Computed values

Calculations on Cu2O (Pn-3m) with PBEsol+D3(BJ) yield a mean electron effective mass of 0.90 m_e. Experiment gives Cu2O (Pn-3m) an electron mass of 0.985 m_e (cuprite, time-resolved cyclotron resonance).

With PBE+D3(BJ), we obtain for selenium monosulfide (P2) (at 4.5 GPa) a change in volume of -15.23 %.

Calculations on B6N5P (Cm) with PBE yield a lattice constant a of 10.02 Å, a lattice constant b of 2.664 Å, a lattice constant c of 6.442 Å, a density of 3.334 g/cm³, a mean distance to the nearest neighbour of 1.604 Å and a β of the conventional cell of 106.2 °.

With LDA (VWN), we obtain for Co4BC (I422) (no spin) a density of states within about 0.2 eV of the Fermi level of 1.629 states/eV per atom.

With LAK, we obtain for α-Sn (Fd-3m) (+1% biaxial strain in the (001) plane) a volume of 38 Å³/atom. When unstrained Sn (Fd-3m) is measured, the volume is 34.19 Å³/atom (diffraction).

Calculations on eta carbide (Fe2C) (+3% biaxial strain in the (100) plane) with PBEsol yield a volume of 9 Å³/atom.

With LDA, we obtain for NaLaBiI (P4/mmm) a formation energy of -1.2 eV/atom.

With r²SCAN, we obtain for Ti2TaW3 (P3m1) (+0.8% biaxial strain in the (0001) plane) a volume of 17 Å³/atom.

With GFN1-xTB (tight binding), we obtain for ordered InP0.25As0.75 (Pmm2) (+1.2% biaxial strain in the (001) plane) an energy relative to the unstrained cell of 1.178 meV/atom and a mean in-plane stress, positive in tension of 0.588 GPa.

With PBE0@PBE, we obtain for ZnTe (F-43m) (-2% biaxial strain in the (110) plane) a theoretical band gap of 2.6 eV. Experiment gives unstrained ZnTe (cubic, F-43m) a band gap of 2.2 eV (298 K).

Calculations on high quartz (silica) (-1% biaxial strain in the (0001) plane) with HSE06@PBE yield a theoretical band gap of 7.4 eV. Experiment gives unstrained SiO2 (phase not stated) a band gap of 9.0 eV (indirect).

Calculations on ordered Sc0.6Al0.4N (C2/m) (-1.5% biaxial strain in the (100) plane) with PET-OMAD-S (machine-learned potential) yield an energy relative to the unstrained cell of 6.907 meV/atom and a mean in-plane stress, positive in tension of -7.484 GPa.